formula, symmetry, case, functional, remark, result, observed
CoRuSi4, R-3m, -, GGA-PBEsol, -, density of states within about 0.2 eV of the Fermi level 0.343 states/eV per atom, -
Nb4S5Se3, P3m1, +3% biaxial strain in the (0001) plane, r2SCAN+D3(BJ), doubtful, density of states within about 0.4 eV of the Fermi level 0.698 states/eV per atom, -
AuPd3, Pm-3m, on the lattice of Ag3Au, PET-OMAD-S (machine-learned potential), -, lowest optical phonon at the zone centre (negative if imaginary) 101.8 cm⁻¹, -
trigonal Te, P3_121, -2% uniaxial strain along [11-20], PBE+D3(BJ), -, volume 31.7 Å³/atom, unstrained Te (P3121): volume = 34.00 Å³/atom (diffraction)
Ru2CaSrO6, I-42m, -2.4% biaxial strain in the (001) plane, GGA-PBEsol, -, net magnetic moment 0.32 μB/atom, -
GaN, -, at 1.5 GPa, rVV10, -, enthalpy relative to the P63/mmc structure -419.4 meV/atom, -
LuH3O3, P6_3, -3% biaxial strain in the (11-20) plane, PET-MAD-S 1.6 (machine-learned potential), doubtful, volume 8.0 Å³/atom, -
1T-VLiS2, -, -, GGA-PBE, not the ground state, net magnetic moment 0.50 μB/atom, -